Simulation summary

Within GGA-PBEsol, niobium(V) oxide [Pmma, No. 51] (ε_biax = -2% in the (001) plane) is found to have an atomic volume of 12 A^3/atom. When unstrained Nb2O5 (C2/c) is measured, the volume is 11.91 Å³/atom (diffraction).
PbSn2Se3 [Immm, No. 71] (ε_biax = +2.25% in the (001) plane) was studied in r2SCAN meta-GGA, where its atomic volume equals 29 A^3/atom.
Ca2ScPt7P3 [I-4m2] was studied in SevenNet-l3i5 (machine-learned potential), where its atomic volume equals 17 A^3/atom.
Within MS1, TaW6Al [R-3m] is found to have an atomic volume of 16 A^3/atom.
CdZn5Se4Te2 [P31m, No. 157] was studied in GGA-PBEsol, where its atomic volume equals 25 A^3/atom.
magnesium metagermanate [R3, No. 146] (ε_biax = -1.2% in the (0001) plane) was studied in rigid-ion Morse (force field), where its atomic volume equals 10 A^3/atom. As measured, unstrained MgGeO3 (C2/c) has a volume of 10.88 Å³/atom (293 K, diffraction).
Within r²SCAN+D3(BJ), Hf2Sn3Te10 [P-3m1, No. 164] (ε_biax = +2% in the (0001) plane) is found to have an atomic volume of 33 A^3/atom.
Li2Y2SiS6 [Cc, No. 9] was studied in GGA-PBEsol, where its atomic volume equals 21 A^3/atom.